Calculated properties

## TiNb$_2$WCo$_2$ (I4mm)
WC results
calculated band gap: 0.00 eV

## FePd$_3$ (I4/mmm)
hybrid DFT (HSE06) results
calculated band gap: 0.00 eV
experiment: FePd3 (Pm-3m): band gap 0 eV (a metal, no gap)

## Ag3AuSn2Ti2Te8 (C2)
hybrid DFT (HSE06) results
calculated band gap: 0.64 eV

## SrBi$_2$S$_6$ (P-31m)
HSE12 results
calculated band gap: 1.00 eV

## MgTm (Pm-3m)
HISS results
calculated band gap: 0.00 eV

## PdSeO3 (P21/m)
r2SCAN+rVV10 results
calculated band gap: 1.34 eV
experiment: PdSeO3 (P21/m): optical gap 2.71 eV (nanostructure, 2 layers, UV-vis absorption)

## NbRh$_2$Al$_3$, (110) film, about 8 Å thick (on the ordered crystal's own axes)
DFT (r2SCAN) results
calculated band gap: 0.00 eV

## MnFeAs (F-43m)
DFT-PBEsol results
calculated band gap: 0.00 eV

## SrPb2V2O8 (R-3m)
DFT (r2SCAN) results
calculated band gap: 3.51 eV

## CaPdNiP$_2$ (I-4m2)
hybrid DFT (HSE06) results
calculated band gap: 0.00 eV

## SrAu$_2$ZnSn (I-4m2), (100) surface plane, 11.0 Å film
hybrid DFT (HSE06) results
calculated band gap: 0.00 eV

## Pd6CuAl2 (Fmmm), (100) surface, 6.0 Å film
HSE12s results
calculated band gap: 0.00 eV

## LaHS$_2$ (P2$_1$/m)
hybrid DFT (HSE06) results
calculated band gap: 3.26 eV

## BiSbIn$_6$S$_{12}$ (Pm)
GW (G₀W₀@r2SCAN) results
remark: doubtful: the step to a band edge, which was taken from another method's bands, may not hold here
calculated band gap: 2.37 eV

## ordered In$_{0.5}$Al$_{0.5}$P$_{0.5}$Sb$_{0.5}$ (P2$_1$/m)
hybrid DFT (HSE06) results
calculated band gap: 0.00 eV

## WMo$_2$AlN$_4$ (P3m1), (11-20) surface plane, 7.4 Å film
DFT-PBEsol results
remark: doubtful: a missing or small moment may come from starting with too little spin, or none
calculated band gap: 0.00 eV